How well do first-principles methods describe Ce2N2Se (P-3m1)?

Lattice constant c. In the lab it is 7.048 Å (single crystal, single-crystal X-ray diffraction). Calculations give 6.916 Å with hybrid DFT (HSE06).